Simulation summary

At the DFT-HSE06 level, As1 Cs1 Na1 P1 Zn2 [P4mm] (m/n superlattice, m = 1, n = 1) shows a calculated energy gap of 1.00 eV.

According to DFT-PBEsol, Cu2 Pd1 Ta1 [Pmmn] has an electronic density of states near the Fermi level (within about 0.4 eV) of 0.482 states/eV per atom.

At the rev-vdW-DF2 level, a sheet of In1 Sb2 Te4 (two monolayers stacked with a 180° twist, tellurium above tellurium) (remark: doubtful) shows an electronic density of states near the Fermi level (within about 0.2 eV) of 0.519 states/eV per atom.

At the MACE-MPA-0 (machine-learned potential) level, Ge1 P2 Sb2 Si1 Zn2 [P1] (m/n superlattice, m = 1, n = 1) shows a G_Hill of 27.97 GPa, a Young's modulus (Voigt–Reuss–Hill average) of 73.18 GPa, an ω_max(Γ) of the simulation cell of 399.2 cm^-1, a ν_VRH of 0.308, a longitudinal sound velocity v_l (polycrystalline) of 4.644 km s⁻¹ and a transverse acoustic velocity v_T in polycrystalline form of 2.446 km s⁻¹.

At the r2SCAN+D3(BJ) level, Ag1 As1 Mg1 [P4/nmm] shows an atomic volume of 18.5 A^3/atom. Experiment gives Ag1 As1 Mg1 (F-43m) a volume of 20.25 Å³/atom (diffraction).

According to DFT-PBEsol, full-Heusler FeCo2Si has a formation energy per atom of -0.40 eV atom⁻¹. Experiment gives it a formation enthalpy of -154 kJ/mol (powder, 298 K, high-temperature direct synthesis calorimetry).

According to DFT (LDA), MgCdTe2 [P-6m2] (2 + 2 superlattice) has an electronic density of states near the Fermi level (within about 0.4 eV) of 0.179 states/eV per atom.

According to mBEEF, Au2Ti [Cmcm] (remark: doubtful: it includes the strain energy of another functional's geometry) has a formation energy per atom of -0.48 eV atom⁻¹.

According to rev-vdW-DF2, Hf1 Se2 Te2 Zr1 [P3m1] (m/n superlattice, m = 1, n = 1) has a formation energy per atom of -1.10 eV atom⁻¹.

At the MS2 level, Ba2CaMgPb2 [Pmc21] (1 + 1 superlattice) (remark: doubtful: it includes the strain energy of another functional's geometry) shows a formation energy per atom of -0.55 eV atom⁻¹.

At the optB88-vdW level, Ca1 Ge2 N2 Sr1 [P4mm] (m/n superlattice, m = 1, n = 1) shows an atomic volume of 18.0 A^3/atom.

At the PET-OMat-S (machine-learned potential) level, Al1 Fe3 Ge1 Si1 [P4/mmm] (m/n superlattice, m = 1, n = 1) shows an atomic volume of 11.4 A^3/atom.